O3-lithium nickel oxide, ε_biax = +3.6% in the (0001) plane by WC -> DOS near EF (about ±0.2 eV) 0.568 states/eV per atom, average vF 1.537 10⁵ m/s, near-EF spin polarization 99.92 %, maximum local spin moment 0.768 μB
lithium zinc niobate in P4₁22, #91, ε_biax = -0.5% in the (100) plane by DFT-PBEsol -> average volume per atom 11 A^3/atom; vs experiment: unstrained LiZnNbO4 (P4322): volume 11.09 Å³/atom (diffraction)